How well do first-principles methods describe Ni2In-type SrH2?

### Bulk modulus
| source | value | notes |
|---|---|---|
| r2SCAN meta-GGA | 41.1 GPa | calculated |
| lab | 42.4 GPa | extrapolated to zero pressure from above about 7 GPa, at room temperature, by x-ray diffraction under compression, on a powder |